Simulation summary

Formula & Symmetry & Functional & Average volume per atom [Å^3/atom] & observed \\
\hline
tetragonal SiS2 & I-42d & PET-MAD-S 1.6 (machine-learned potential) & 22 & volume 21.34 Å³/atom (diffraction) \\
ordered Hf$_{0.2}$Ti$_{0.8}$Se$_2$ & P$\bar{3}$m1 & PBE+D3(BJ) & 21 & - \\